Computed values

Calculations on Bi1 Ga1 I1 [P-3m1] with PBEsol+D3(BJ) (remark: doubtful) yield a density of states within about 0.2 eV of the Fermi level of 0.395 states/eV per atom.

With DFT (PBE), we obtain for Al2 Pt1 Rh1 [P4/mmm] (-1.5% biaxial strain in the (001) plane) a density of states within about 0.2 eV of the Fermi level of 0.493 states/eV per atom and a mean Fermi velocity of 4.914 10⁵ m/s.

With PBE+D3(BJ), we obtain for Ga4 S1 Se1 Te2 [P3m1] a volume of 26.6 Å³/atom.

Calculations on S1 Se3 Sn1 Zr1 [P3m1] with PBE+D3(BJ) yield a formation energy of -0.93 eV/atom.

With DFT (PBE), we obtain for Co1 Fe1 Pt2 [Fm-3m] (remark: not the ground state) a density of states within about 0.2 eV of the Fermi level of 1.326 states/eV per atom, a mean Fermi velocity of 2.623 10⁵ m/s, a spin polarisation near the Fermi level of -81.64 % and a largest spin moment on one atom of 2.993 μB.

With HSE06 hybrid DFT, we obtain for O6 Pb2 Sn1 Ti1 [I4/m] a calculated smallest direct gap of 3.462 eV.

Calculations on a sheet of InS (+1.5% biaxial strain in its plane) with DFT (PBEsol) yield a calculated smallest direct gap of 1.738 eV.

With DFT (PBEsol), we obtain for Co1 Ge3 [P4_2/mnm] (remark: doubtful: it includes the strain energy of another functional's geometry) a formation energy of 0.05 eV/atom.

With r2SCAN meta-GGA, we obtain for PtNiSi2 [Pmc21] (+1.2% uniaxial strain along [010]) a longest distance from Si to its first shell of neighbours of 2.739 Å and a mean transverse strain of -0.373 %.

With GFN1-xTB (tight binding), we obtain for willemite-II silicon nitride (at 12 GPa) a volume of 9.9 Å³/atom. In the lab, Si3N4 (P63/m) at ambient pressure shows a volume of 10.39 Å³/atom (200 K, diffraction).

Calculations on C5 Ge1 Si4 [R3m] with GFN1-xTB (tight binding) yield a mean electron effective mass of 0.64 m_e.

Calculations on orthorhombic-II hafnium oxide with DFT (PBE) yield a lattice constant a of 5.553 Å, a lattice constant b of 3.331 Å, a lattice constant c of 6.504 Å, a density of 11.62 g/cm³, a mean distance to the nearest neighbour of 2.145 Å and a shortest distance from O to its first shell of neighbours of 2.141 Å. Experiment gives HfO2 (phase not stated) a density of 10.108 g/cm³ (X-ray diffraction).

Calculations on Nb1 O4 Zr1 [P4/mmm] (+2.4% uniaxial strain along [110]) with TPSS yield a density of states within about 0.2 eV of the Fermi level of 0.716 states/eV per atom.

Calculations on C1 N1 Ti2 [P3m1] with DFT (PBE) yield a volume of 9.9 Å³/atom.

With PW91, we obtain for Al6 As5 Sb1 [P3m1] (+1% biaxial strain in the (0001) plane, other dimensions held) a calculated band gap of 0.58 eV.

Calculations on HZO [P-4m2] (+2% uniaxial strain along [110]) with GW (G₀W₀@PBE) yield a calculated smallest direct gap of 5.797 eV.